SevenNet-0 (machine-learned potential) predicts that the (110) surface of Zn₃Ni₇ (space group C2/m) (10.3 Å slab) has a specific surface energy of 1.83 J/m².

HSE06 hybrid DFT predicts that the (100) surface of PdFeP (space group P4/nmm) (5.4 Å slab) has a density of states within about 0.2 eV of the Fermi energy of 0.344 states/eV per atom, an electron spin polarization in an energy window around E_F of 50.72 % and a largest atomic spin magnetic moment of 2.951 Bohr magnetons.

DFT-LDA predicts that Mg2CdZnO4 (space group P-4m2) has a calculated widest gap in the density of states around E_F of 1.331 eV and a calculated HOMO-LUMO energy gap ΔE_HL of 1.331 eV.

HSE06 hybrid DFT gives WMn₃O₆ (space group R3̄) (remark: not the ground state) a calculated widest gap in the density of states around E_F of 2.454 eV, a calculated HOMO-LUMO energy gap ΔE_HL of 2.454 eV and a largest atomic spin magnetic moment of 4.329 Bohr magnetons. Measurements on WMn3O6 (Ni3TeO6-type, R3) find an ordered moment of 4.4 μB (for Mn, 5 K, neutron powder diffraction).

r2SCAN+D3(BJ) gives an atomically thin sheet of CeH₂P₂O₆ (space group P3̄m1) (1 ML) a distance between the outermost atomic planes of 6.212 Å and a lattice parameter a of 5.715 Å.

PBEsol+SOC gives the (001) surface of NiCo (space group C2/m) (3.8 Å slab) a work function φ of 5.04 eV.

r2SCAN+SOC predicts that ordered Hf₀.₈Zr₀.₂C (space group I4/mmm) (remark: doubtful: it includes the strain energy of another functional's geometry) has a formation enthalpy of -1.12 eV per atom.

DFT (PBEsol) gives Bi₂Sn₂Cs₂I₃Br₉ (space group P1) a conduction-band effective mass of 0.66 mₑ.

r2SCAN meta-GGA gives a neutral V_Ag center in Ag₂Au₃ (space group P4/m) (Au-rich limit, 30-atom supercell) an energy of formation of 0.55 eV.

r2SCAN+D3(BJ)-ATM predicts that the (112̄0) surface of LuKO₂ (space group P6₃/mmc) (8.4 Å slab) has an ionization potential (IP) of 3.21 eV.

r2SCAN+SOC predicts that the (110) surface of AlIn₂Zr₃ (space group P4/mmm) (4.4 Å slab) has a density of states within about 0.2 eV of the Fermi energy of 1.879 states/eV per atom.

LAK predicts that a neutral V_Al center (next to 6 Al, 2 Mo, 2 Nb and 2 Ti) in Al₅MoNbTi (space group P4/mmm) (periodic cell with 32 atoms) has a density of states within about 0.4 eV of the Fermi energy of 0.468 states/eV per atom.

BLYP gives a neutral V_W center (site 1 of 3) in ordered Ta₀.₅Nb₀.₅W₃ (space group P4/mmm) (32-atom cell, chemical potentials of the pure elements) (remark: doubtful: it includes the strain energy of another functional's geometry) an energy of formation of 4.09 eV.

DFT (PBEsol) predicts that a Pd_Ni center in NiLaP (space group P6₃/mmc) (sublattice concentration 1/12) has a density of states within about 0.4 eV of the Fermi energy of 0.568 states/eV per atom.

r2SCAN meta-GGA gives the (11-20) surface of CoPdNi4 (space group P3m1) (5.1 Å film) a density of states within about 0.2 eV of the Fermi energy of 0.907 states/eV per atom, an electron spin polarization in an energy window around E_F of -62.02 % and a largest atomic spin magnetic moment of 2.045 Bohr magnetons.

DFT (PBEsol) predicts that a neutral V_Rb center (14-fold site) in NaRb₅O₂Te (space group P4/mmm) (periodic cell with 36 atoms) has a total magnetization of the cell of 1 Bohr magnetons and a largest atomic spin magnetic moment of 0.181 Bohr magnetons.

DFT (PBEsol) gives Sn₂CdZnO₆ (space group R3) (remark: doubtful) a static relative permittivity of 15.5.

r2SCAN meta-GGA gives an atomically thin sheet of W₂NbS₄Te₂ (space group Cm) (1 ML) a work function φ of 5.45 eV.

HSE06 hybrid DFT gives Ag substituting for V in ScVO4 (space group C2/c) (1 in 4) a lattice constant c of 10.55 Å, an average nearest-neighbor distance at the 4-coordinate dopant site of 1.944 Å and an atomic volume change ΔΩ/Ω_0 of 0.670 %.

r2SCAN meta-GGA predicts that the (112̄0) surface of TlKI₂ (space group R3̄m) (9.8 Å slab) has a conduction band minimum below the vacuum level of 1.96 eV.

r2SCAN+D4 predicts that an As_Se center in BiSeO (space group I4/mmm) (sublattice concentration 1/10) has a total magnetization of the cell of 1 Bohr magnetons and a largest atomic spin magnetic moment of 0.186 Bohr magnetons.

DFT (PBEsol) predicts that Fe4Rh5Zn (space group P4/mmm) has a density of states within about 0.2 eV of the Fermi energy of 0.723 states/eV per atom, an electron spin polarization in an energy window around E_F of -62.85 % and a largest atomic spin magnetic moment of 3.209 Bohr magnetons.

optPBE-vdW gives Ni₃Co₃Fe (space group R3m) a net spin moment of 1.28 Bohr magnetons per atom.

PBEsol+DMFT gives a Se_O center (2-fold site) in CuSiO₃ (space group Pmma) (sublattice concentration 1/18) (remark: not the ground state) a largest screened d-shell local moment in the paramagnetic phase of 0.866 Bohr magnetons and a largest instantaneous d-shell magnetic moment of 0.942 Bohr magnetons.

DFT (PBEsol) gives TiSe₂O₆ (space group P2₁/c) a median photon energy hν for optical transitions of 5.926 eV.

HSE06 hybrid DFT gives a neutral V_P center (3-fold site) in NiCrP (space group P6̄2m) (27-atom cell, chemical potentials of the pure elements) (remark: doubtful: it includes the strain energy of another functional's geometry) an energy of formation of 3.30 eV.

r2SCAN meta-GGA gives a neutral V_Ba center in In₄AgPd₃Ba₂ (space group C222) (periodic cell with 30 atoms) a density of states within about 0.4 eV of the Fermi energy of 0.527 states/eV per atom.

HSE06 hybrid DFT gives ordered Cd₀.₅Zn₀.₅S (space group Pmc2₁) a mean atomic volume of 22.6 Å^3/atom.

BLYP gives a S_O center (site 2 of 3) in SnHf₂Pb₃O₉ (space group P3m1) (sublattice concentration 1/18) a calculated widest gap in the density of states around E_F of 1.919 eV and a calculated HOMO-LUMO energy gap ΔE_HL of 1.919 eV.

PET-OMat-S (machine-learned potential) predicts that a neutral Seᵢ center in TiHfSe₃Te (space group P2₁/m) (24-atom cell, chemical potentials of the pure elements) (remark: doubtful: it includes the strain energy of another functional's geometry) has an energy of formation of 1.49 eV.

DFT-LDA gives a neutral Bᵢ center in Rh₆BaGe₄ (space group P6̄m2) (periodic cell with 33 atoms) a density of states within about 0.4 eV of the Fermi energy of 0.396 states/eV per atom.

DFT (PBEsol) predicts that Ni₄MnGe (space group C2/m) has a bulk modulus K of 201 GPa.